Calculated properties

| crystal | space group | case | theory | remark | result | measured |
|---|---|---|---|---|---|---|
| CdZnSSe | Pmm2 | Ag substituting for Cd, 1 in 8 | DFT-PBEsol | - | lattice parameter a 3.957 Å; unit-cell edge length b 4.032 Å; unit-cell parameter c 5.810 Å; mean dopant-site bond length (CN = 4) 2.520 Å; ΔV/V (per-atom volumes) -0.793 % | - |
| SnSi3Ge4 | P-43m | - | DFT-r2SCAN | - | lattice parameter a 5.687 Å | - |
| Sb | Fm-3m | - | DFT-r2SCAN | - | mean atomic volume 27.2 Å³/atom | volume 24.49 Å³/atom (diffraction) |
| SnSi3C4 | R3m | under -0.5% of biaxial strain in the (111) plane (on the ordered crystal's own axes) | WC | - | theoretical widest DOS gap near the Fermi level EF 1.685 eV; theoretical occupied-unoccupied gap 1.685 eV | - |
| MgCdIn4O8 | F-43m, No. 216 | - | DFT-PBE | - | formation energy referenced to the Fd-3m phases of CdIn2O4 and MgIn2O4 7.926 meV per atom | - |
| Rb3TlGa4Se4Te4 | C222, No. 21 | - | DFT-PBEsol | - | mean atomic volume 29.6 Å³/atom | - |
| NiBr2 | R-3m, No. 166 | two-dimensional structure, 1-layer | r2SCAN+rVV10 | - | net spin moment 0.67 μB/atom | - |
| NaZnSb(100) surface | P4/nmm, No. 129 | 8.9 Å slab | DFT-PBE | - | VBM depth below vacuum 3.48 eV | - |
| Hg2ZnCdTe4 | I-42m, No. 121 | - | DFT-PBE | - | crystal density 6.551 g/cc; mean NN distance 2.754 Å; lattice parameter a 6.514 Å; unit-cell parameter c 13.02 Å; Zn–neighbour distance averaged over the 4 closest atoms 2.685 Å; Cd–neighbour distance averaged over the 4 closest atoms 2.864 Å | - |
| ordered WS0.5Se1.5 | P-6m2, No. 187 | neutral Se vacancy defect (VSe) (site 1 of 3), supercell of 36 atoms | HSE06@PBE | - | theoretical widest DOS gap near the Fermi level EF 0.964 eV; theoretical occupied-unoccupied gap 0.964 eV | - |
| TaNbTiVSe8 | P-1, No. 2 | - | PET-OMat-S (machine-learned potential) | - | polycrystalline transverse sound velocity 2.683 km/s; Debye temperature from elastic constants 314.5 K | - |
| CdHgTe2 | R3m | (11-20) surface, 9.4 Å film | DFT-HSE06 | - | theoretical electronic band gap 1.62 eV | - |
| YGaAl2N4 | P3m1, No. 156 | - | DFT-PBE | - | theoretical widest DOS gap near the Fermi level EF 2.078 eV; theoretical occupied-unoccupied gap 2.078 eV | - |
| ZrGeO4(010) surface | Cmmm, No. 65 | 16.7 Å slab | DFT-r2SCAN | - | electron affinity χ 5.87 eV | - |
| ordered In0.25Al0.75N | P3m1, No. 156 | neutral In vacancy defect (VIn), supercell of 32 atoms | DFT-PBE | doubtful: the moment doesn't fit the electron count, so bands are partly filled on this k-mesh | net spin magnetisation per cell 2.273 μB; maximum site-projected spin moment 0.399 μB | - |
| matlockite-type SrFCl(100) surface | - | 8.3 Å slab | r2SCAN+D3(BJ)-ATM+SOC | doubtful: it includes the strain energy of another functional's geometry | γ_surf 0.62 J m-2 | - |